crystal, space group, system, theory, remark, result, experiment
In₂ScAlO₄, P3̄m1, -, SevenNet-0 (machine-learned potential), -, arithmetic mean of the Voigt and Reuss shear moduli 34.84 GPa; isotropic Young's modulus in the Voigt–Reuss–Hill (VRH) scheme 93.29 GPa; elastic constant C11 168.0 GPa; elastic constant C12 86.02 GPa; elastic constant C13 26.56 GPa; elastic constant C33 255.4 GPa, -
Ta₂Nb₅VN₈, P3m1, pressurized to 9 GPa, r2SCAN meta-GGA, -, volume strain ε_V -3.503 %, -
NbWCN, Pmn21, -, DFT (PBE), doubtful: it includes the strain energy of another functional's geometry, configurational energy (Cm ordering taken as zero) -11.54 meV atom⁻¹, -
TiPtSe2Te2, Pm, -, PBE+D3(BJ), -, enthalpy of formation -0.6 eV atom⁻¹, -
KBaZrNbO₆, F4̄3m, -, r2SCAN meta-GGA, -, crystal density 5.465 g/cm^3; average nearest-neighbor distance 2.192 Å; lattice parameter a 8.217 Å; mean distance d_avg of the 6 nearest atoms from the Zr site 2.108 Å, -
MgTe, Fm-3m, started as P3121, PET-MAD-S 1.6+D3(BJ) (machine-learned potential), -, bulk modulus K 47 GPa, -
B₆N₅P, Cm, "(010) biaxial strain, ε = +1%", MACE-MPA-0 (machine-learned potential), -, strain-induced change in total energy 2.883 meV atom⁻¹; average in-plane stress (tensile positive) 6.578 GPa, -
ScTaSe₂Te₂, P3m1, cell parameters taken from ScTaS₂Te₂, PBE+D3(BJ), -, average nearest-neighbor distance 2.682 Å; mean distance d_avg of the 3 nearest atoms from the Se site 2.571 Å, -
cubic perovskite lead zirconate, -, -, revTPSS, -, m_e* 0.26 mₑ, -
silicon carbide, C2/m, -, DFT (PBEsol), -, mean atomic volume 11 Å³/atom, "SiC (27-layer polytype, R3m): volume = 10.34 Å³/atom (diffraction)"
CdGeN2, R3m, +2% biaxial strain in the (0001) plane, PET-OMAD-S (machine-learned potential), -, strain-induced change in total energy 6.564 meV atom⁻¹; average in-plane stress (tensile positive) 3.837 GPa, -
PbFe₂TiO₆, R3, -, PW91, doubtful, m_e* 4.45 mₑ, -
Zr₂SnPtS₈, C2/m, "biaxially strained by +2.4% in the (100) plane, cell otherwise fixed", DFT (PBE), doubtful, m_e* 0.47 mₑ, -
Pd2NiZn, Pmm2, -, DFT (PBE), -, calculated bandgap 0.0 eV, -
TaSiC2, P63mc, -, PET-OMAD-S (machine-learned potential), -, mean atomic volume 12 Å³/atom, -
In₈P₇As, Cm, "(010) biaxial strain, ε = -3%", DFT (PBE), -, mean atomic volume 26 Å³/atom, -
silver indium tungstate, P2/c, "(001) biaxial strain, ε = -0.8%", DFT (PBEsol), -, mean atomic volume 12 Å³/atom, unstrained AgInW2O8 (P2/c): volume = 12.95 Å³/atom (diffraction)
BaLaFe₂O₆, Fm3̄m, "ε_[111] = -2%, uniaxial", DFT (PBEsol), -, "near-Fermi-level density of states (DOS, window half-width ≈ 0.2 eV) 0.337 states/eV per atom; spin polarization near the Fermi level -46.90 %; largest local magnetic moment (spin contribution) 2.719 μB; strain-induced change in total energy 4.181 meV atom⁻¹; uniaxial tensile stress (negative in compression) -5.655 GPa", -
alpha-cristobalite-like carbon dioxide, -, -, HSE06@PBE, -, calculated minimum direct band gap 9.216 eV, -
ZrVP2Cl2, -, sheet, DFT-LDA, doubtful, vacuum work function 5.2 eV, -
fluorite titanium dioxide, Fm3̄m, -, GFN1-xTB (tight binding), -, mean atomic volume 9 Å³/atom, TiO2 (P42/mnm): volume = 10.41 Å³/atom (diffraction)
Ir₂PtNiSi₄, Pm, -, PET-OMat-S (machine-learned potential), -, enthalpy of formation -0.6 eV atom⁻¹, -
Mn3Ga, Pm, "+1.5% biaxial strain in the (001) plane, other dimensions held", DFT (PBEsol), -, net spin moment 0.0 μB/atom, "unstrained Mn3Ga (D0_22, I4/mmm): saturation moment per atom = 0.1 μB"
In₅Ga₃Te₈, C2, under +2.25% shear between [100] and [010], PET-OMAD-S (machine-learned potential), -, strain-induced change in total energy 0.774 meV atom⁻¹; shearing stress 0.375 GPa, -